Simulation summary

We ran revPBE on CsCl-type TaRu and found that its mean atomic volume is 16.2 Å³ per atom. In experiments on it, the volume is 16.19 Å³/atom (diffraction).
When orthorhombic Ca$_2$TiSnO$_6$ (calcium titanium tin oxide) (Pmm2, No. 25) is calculated with PBE, the mean atomic volume is 13.1 Å³ per atom.
We ran PBEsol on NiO (R-3m) (-1.5% uniaxial strain along [11-20]) and found that its mean atomic volume is 8.7 Å³ per atom. When unstrained NiO (Fm-3m) is measured, the volume is 9.11 Å³/atom (diffraction).
We ran rigid-ion Morse (force field) on monoclinic ordered Mg$_{0.125}$Zn$_{0.875}$O (Pm, No. 6) (biaxially strained by +0.8% in the (010) plane) and found that its mean atomic volume is 11.8 Å³ per atom.
When aragonite CaCO3 (Pnma) is calculated with PBEsol, the mean atomic volume is 11.1 Å³ per atom. Experiment gives it a volume of 11.35 Å³/atom (diffraction).
We ran PBE on HfNaTeSe (R3m) (at 8 GPa) and found that its mean atomic volume is 22.3 Å³ per atom.
We ran PBEsol on rhombohedral ordered Sc$_{0.8}$In$_{0.2}$N (R$\bar{3}$m, No. 166) (+1.5% axial strain in the [11$\bar{2}$0] direction) and found that its mean atomic volume is 11.6 Å³ per atom.
We ran SevenNet-0+D3(BJ) (machine-learned potential) on trigonal Bi$_5$SbSe$_4$Te$_5$ (P3m1, No. 156) and found that its mean atomic volume is 30.8 Å³ per atom.